Calculated properties

With r²SCAN+SOC, we obtain for TaPt2 [I4/mmm] a V/N of 16.1 Å3/atom. In experiments on TaPt2 (Cmcm), the volume is 15.90 Å³/atom (diffraction).